Computed values

Q: What does r2SCAN give for KNaC2 (space group P213)?
A: The volume is 22.5 Å³ per atom.

Task: estimate the LDA result for YTh2Fe (space group Cmcm).
Answer: volume 24.3 Å³ per atom

Task: estimate the r2SCAN result for calcite-type titanium borate.
Answer: volume 9.3 Å³ per atom
Experiment gives TiBO3 (R-3c) a volume of 9.42 Å³/atom (diffraction).

Q: What does r²SCAN+rVV10 give for CsAuO2 (space group Cmcm)?
A: The volume is 23.7 Å³ per atom.

Q: What does r2SCAN give for HfVAl (space group Cm)?
A: The volume is 17.2 Å³ per atom.

Task: estimate the PBE result for Sc2O3 (space group C2/c) (no spin).
Answer: volume 12.8 Å³ per atom
Experimentally, Sc2O3 (Ia-3) has a volume of 11.92 Å³/atom (diffraction).

Q: What does r²SCAN+rVV10 give for Rb2US4 (space group I4/mmm)?
A: The volume is 31.0 Å³ per atom.

Task: estimate the r²SCAN+rVV10 result for europium(II) telluride (space group P6_3/mmc).
Answer: volume 43.0 Å³ per atom
When EuTe (Fm-3m) is measured, the volume is 35.68 Å³/atom (diffraction).

Q: What does r2SCAN give for ScVF6 (space group Fm-3m)?
A: The volume is 15.4 Å³ per atom.

Q: What does r2SCAN give for BaAgSb (space group P-6m2)?
A: The volume is 32.1 Å³ per atom.
Experimentally, BaAgSb (P63/mmc) has a volume of 30.99 Å³/atom (diffraction).

Task: estimate the PBE result for KClF2 (space group R-3m).
Answer: volume 24.4 Å³ per atom

Task: estimate the HSE06 result for Rb2AgTaS4 (space group Fddd).
Answer: volume 31.2 Å³ per atom
Experiment gives it a volume of 29.64 Å³/atom (diffraction).

Q: What does r2SCAN give for ScCoSi (space group P4/nmm)?
A: The volume is 15.1 Å³ per atom.

Task: estimate the r²SCAN+rVV10 result for Y3Cu3Sb4 (space group I-43d).
Answer: volume 21.6 Å³ per atom

Task: estimate the r2SCAN result for LiZn3 (space group Pm-3m).
Answer: volume 14.0 Å³ per atom

Task: estimate the r²SCAN+D4 result for Au4TeI2 (space group C2/m).
Answer: volume 31.4 Å³ per atom

Task: estimate the HSEsol result for Ba3Si2O4Te3 (space group R3m).
Answer: volume 24.7 Å³ per atom

Q: What does r2SCAN give for LaTeF (space group Pnma)?
A: The volume is 25.8 Å³ per atom.

Task: estimate the r2SCAN result for silver(I) chloride (space group R3m).
Answer: volume 23.2 Å³ per atom
In the lab, AgCl (Fm-3m) shows a volume of 21.33 Å³/atom (diffraction).

Task: estimate the r²SCAN+rVV10 result for Na3Lu2Cl9 (space group P1).
Answer: volume 25.1 Å³ per atom

Q: What does r²SCAN+D4 give for Cd(OH)Cl (space group P63mc)?
A: The volume is 14.8 Å³ per atom.
In experiments on it, the volume is 14.87 Å³/atom (diffraction).

Q: What does r2SCAN give for Sc2Pt2Sn (space group P4/mbm)?
A: The volume is 19.0 Å³ per atom.

Task: estimate the r2SCAN result for Ti2Cd (space group I4/mmm).
Answer: volume 18.2 Å³ per atom
Experimentally, it has a volume of 18.36 Å³/atom (diffraction).

Q: What does PBEsol give for U3TiSb5 (space group P6_3/mcm)?
A: The volume is 23.4 Å³ per atom.

Task: estimate the r²SCAN+rVV10 result for I-gold monobromide.
Answer: volume 27.6 Å³ per atom
When AuBr (I41/amd) is measured, the volume is 27.85 Å³/atom (diffraction).

Task: estimate the r2SCAN result for RbCuS (space group Cmcm) (no spin).
Answer: volume 30.1 Å³ per atom

Q: What does r²SCAN+rVV10 give for Sn2(BF4)F3 (space group C2)?
A: The volume is 16.0 Å³ per atom.
Measurements on Sn2(BF4)F3 (P21/c) find a volume of 16.80 Å³/atom (diffraction).

Q: What does r2SCAN give for BiAsPoS2 (space group P2_1/c)?
A: The volume is 29.5 Å³ per atom.

Q: What does r²SCAN+U give for potassium ferrate(VI) (space group Pnma)?
A: The volume is 16.2 Å³ per atom.

Task: estimate the r2SCAN result for Re7CoN2 (space group Pmm2).
Answer: volume 12.4 Å³ per atom

Q: What does r²SCAN+rVV10 give for Cs6Cu3Cl10 (space group C2)?
A: The volume is 28.9 Å³ per atom.

Task: estimate the r2SCAN result for Bi2Si2O7 (space group P-1).
Answer: volume 13.6 Å³ per atom